4H-ZnS, +0.8% biaxial strain in the (0001) plane by HSE06@PBE -> calculated minimum direct band gap 3.384 eV; vs lab value: unstrained ZnS (4H, P63mc): band gap = 3.85 eV
NaAgClI in P4/mmm by r²SCAN+D3(BJ) -> calculated minimum direct band gap 3.459 eV
alpha-cristobalite SiO<sub>2</sub>, +1.2% uniaxial strain along [100] by PBE0@PBE -> calculated minimum direct band gap 8.139 eV; vs lab value: unstrained SiO2 (P42/mnm): optical gap = 8.75 eV (single crystal, 290 K, optical absorption threshold)
KBe<sub>2</sub>BO<sub>3</sub>F<sub>2</sub> in R32, started as R32 by DFT (PBEsol) -> calculated minimum direct band gap 6.174 eV; vs lab value: optical gap = 9.7 eV (7 K, lowest)
15R-SiC in R3m by HSEsol -> calculated minimum direct band gap 4.250 eV; vs lab value: SiC (cubic, F-43m): smallest direct gap = 6.0 eV (300 K)
BaLiTeF in P4/nmm, -0.8% biaxial strain in the (110) plane by r2SCAN meta-GGA -> calculated minimum direct band gap 3.057 eV
β-Si3N4 in P63/m, started as P63/m by DFT (PBEsol) -> calculated minimum direct band gap 4.379 eV; vs lab value: Si3N4 (cubic spinel, Fd-3m): band gap = 4.8 eV (powder, soft X-ray absorption and emission spectroscopy)
Cs<sub>4</sub>WSeO<sub>6</sub> in P3 by HSE06@PBE -> calculated minimum direct band gap 3.575 eV
Ba2ZrTiO6 in P4mm by HSEsol -> calculated minimum direct band gap 3.926 eV
2H-WTe2 in P63/mmc by WC -> calculated minimum direct band gap 0.897 eV
AlNO<sub>4</sub> in I-4 by GW (G₀W₀@PBE) -> calculated minimum direct band gap 9.086 eV
ZrS<sub>2</sub>, atomically thin sheet, on the lattice of SnS2 by DFT (PBE) -> calculated minimum direct band gap 1.682 eV